First-principles data

In4GaAs3Sb2 [R3m], at 1.5 GPa by PET-OMat-S (machine-learned potential) => cell volume per atom 30.3 A^3/atom
rhombohedral indium gallium arsenide (In2Ga5As7) [R3m] by PET-OMAD-S (machine-learned potential) => cell volume per atom 24.3 A^3/atom
trigonal TaPt2SSe5 [P3m1], +0.8% biaxial strain in the (0001) plane by HSE06+D3(BJ) => cell volume per atom 19.8 A^3/atom
CaPb2WO6 [C2/m] by r²SCAN => cell volume per atom 14.2 A^3/atom
monoclinic sulfur(IV) oxide (SO2) [P21], at 3 GPa by rVV10 => cell volume per atom 14.8 A^3/atom; vs expt.: SO2 (Aea2) at ambient pressure: volume = 18.45 Å³/atom (143 K, diffraction)
monoclinic dialuminum triselenide (Al2Se3) [Cc], +1% biaxial strain in the (001) plane by r²SCAN => cell volume per atom 25.8 A^3/atom; vs expt.: unstrained Al2Se3 (Cc): volume = 24.63 Å³/atom (diffraction)
rhombohedral Cd5S2Se3 [R3m], +0.5% biaxial strain in the (0001) plane by Stillinger-Weber (force field) => cell volume per atom 26.7 A^3/atom
cubic cadmium titanium oxide (Cd6TiO8) [Fm-3m] by PBEsol => cell volume per atom 13.4 A^3/atom
rhombohedral intermetallic Cu2Zn3 [R-3m] by PET-MAD-S 1.6 (machine-learned potential) => cell volume per atom 12.7 A^3/atom
NbVO5 [Pmn21], +0.8% biaxial strain in the (001) plane by r²SCAN => cell volume per atom 13.2 A^3/atom
monoclinic Rh2SbAsSe2 [P21] by r²SCAN => cell volume per atom 19.0 A^3/atom
tetragonal strontium zinc copper germanide (SrZnCuGe2) [I-4m2] by PBEsol => cell volume per atom 18.7 A^3/atom
tetragonal intermetallic Ta5V [P4/mmm] by HSE06 => cell volume per atom 17.4 A^3/atom
trigonal magnesium lead tin selenide (MgPb3Sn2Se6) [P3m1] by HISS => cell volume per atom 27.0 A^3/atom
Ta3Zr5 [P4/mmm] by r²SCAN => cell volume per atom 21.0 A^3/atom
monoclinic W4SeS3Te4 [Cm] by rVV10 => cell volume per atom 23.5 A^3/atom
cubic intermetallic TaCo2Al [Fm-3m], -0.75% uniaxial strain along [110] by HSE06 => cell volume per atom 13.0 A^3/atom
trigonal intermetallic Hf3PtZn2 [P-3m1] by r²SCAN => cell volume per atom 17.9 A^3/atom
orthorhombic Y4AsBi2Sb [Cmmm] by r²SCAN => cell volume per atom 29.4 A^3/atom
chalcopyrite CGSe, +0.75% biaxial strain in the (110) plane by HSE06 => cell volume per atom 22.4 A^3/atom; vs expt.: unstrained CuGaSe2 (I-42d): volume = 21.76 Å³/atom (293 K, diffraction)
HfTa2NbC4 [P4/mmm] by mBEEF => cell volume per atom 11.2 A^3/atom
monoclinic BiSbV2O8 [P2], +4.5% biaxial strain in the (100) plane by PBEsol => cell volume per atom 17.4 A^3/atom
CdZn2S2Se [Imm2] by PBEsol+U => cell volume per atom 21.2 A^3/atom
Li2CN2 [I4/mmm] by PET-OMat-S (machine-learned potential) => cell volume per atom 11.9 A^3/atom; vs expt.: volume = 11.78 Å³/atom (diffraction)